Simulation summary

alpha-PbO2-type tin(IV) oxide in Pbcn / QSGW / minimum vertical gap E_g,dir in qsGW 4.79 eV; vs measured: SnO2 (Pbcn): band gap = 3.74 eV (film, optical transmission)